DFT results

Na<sub>3</sub>SbTe<sub>3</sub> (#198) by r2SCAN+rVV10 → volume 30.9 Å³ per atom
Rb2NaCeBr6 (Fm-3m) by r2SCAN+rVV10 → volume 36.6 Å³ per atom
TiSe<sub>15</sub>O<sub>32</sub> (#8) by HSE06+D3 → volume 14.3 Å³ per atom
ZnAlAsS (#31) by DFT (r2SCAN) → volume 21.2 Å³ per atom
MnPd<sub>7</sub>P<sub>2</sub> (#139) by DFT (r2SCAN) → volume 15.1 Å³ per atom
Fe<sub>5</sub>Sn (#12) by DFT (r2SCAN) → volume 13.1 Å³ per atom
KGdTe2 (R-3m) by r2SCAN+rVV10 → volume 35.5 Å³ per atom; vs experimental value: volume = 35.66 Å³/atom (diffraction)
MgPdSn (F-43m) by DFT (r2SCAN) → volume 20.8 Å³ per atom
TiSn2O4 (P42/mbc) by hybrid DFT (HSE06) → volume 15.4 Å³ per atom
RaSr<sub>3</sub>Ti<sub>4</sub>O<sub>12</sub> (#123) by DFT (r2SCAN) → volume 12.3 Å³ per atom
Sc<sub>3</sub>Mg<sub>2</sub>Os (#65) by DFT (r2SCAN) → volume 20.8 Å³ per atom
Ba2SnSb3 (Pnma) by r2SCAN+rVV10 → volume 35.8 Å³ per atom
Nd<sub>3</sub>NS<sub>3</sub> (#62) by hybrid DFT (HSE06) → volume 23.2 Å³ per atom
Zr<sub>2</sub>NiAs (#11) by DFT (r2SCAN) → volume 17.6 Å³ per atom
NiRh<sub>2</sub>InB (#123) by DFT (r2SCAN) → volume 13.1 Å³ per atom
Y<sub>2</sub>Al<sub>3</sub>Si (#25) by DFT (r2SCAN) → volume 21.1 Å³ per atom
MgCN<sub>3</sub>H<sub>3</sub> (#176) by hybrid DFT (HSE06) → volume 7.9 Å³ per atom
CuAl<sub>31</sub>Bi<sub>16</sub>P<sub>16</sub> (#5) by r2SCAN+rVV10 → volume 25.2 Å³ per atom
BaTe2O6 (Cmcm) by r2SCAN0 → volume 14.4 Å³ per atom
YAgPb (#189) by DFT (r2SCAN) → volume 24.6 Å³ per atom
Ba<sub>17</sub>Ca<sub>9</sub>SnO<sub>27</sub> (#156) by PBE0 → volume 18.5 Å³ per atom
RbSc<sub>3</sub>S<sub>4</sub> (#194) by r2SCAN+rVV10 → volume 20.5 Å³ per atom
Sr<sub>3</sub>Ga<sub>2</sub>O<sub>6</sub> (#148) by DFT (r2SCAN) → volume 16.2 Å³ per atom
La<sub>3</sub>Ta<sub>2</sub>P<sub>2</sub>N<sub>4</sub> (#139) by DFT (r2SCAN) → volume 17.4 Å³ per atom
V<sub>5</sub>CAs<sub>3</sub> (#193) by DFT (r2SCAN) → volume 12.8 Å³ per atom
ordered PdIn<sub>0.5</sub>Al<sub>0.5</sub> (#123) by DFT (r2SCAN) → volume 15.8 Å³ per atom
(NO<sub>2</sub>)<sub>8</sub>Ir(AsF<sub>6</sub>)<sub>7</sub>F<sub>6</sub> (#2) by r2SCAN+rVV10 → volume 12.1 Å³ per atom
K<sub>2</sub>Pt(CN)<sub>4</sub> (dipotassium tetracyanoplatinate) (#56) by r2SCAN+rVV10 → volume 18.8 Å³ per atom; vs experimental value: volume = 19.88 Å³/atom (diffraction)
CuMg<sub>2</sub>V<sub>2</sub>O<sub>8</sub> (#14) by r2SCAN+U+rVV10 → volume 10.9 Å³ per atom
Ag<sub>8</sub>GaAl<sub>2</sub> (#11) by DFT (r2SCAN) → volume 16.7 Å³ per atom
Ba<sub>2</sub>La<sub>2</sub>Se<sub>5</sub> (#63) by DFT (r2SCAN) → volume 34.1 Å³ per atom
Hf<sub>2</sub>N<sub>2</sub>S (#164) by r2SCAN+rVV10 → volume 14.1 Å³ per atom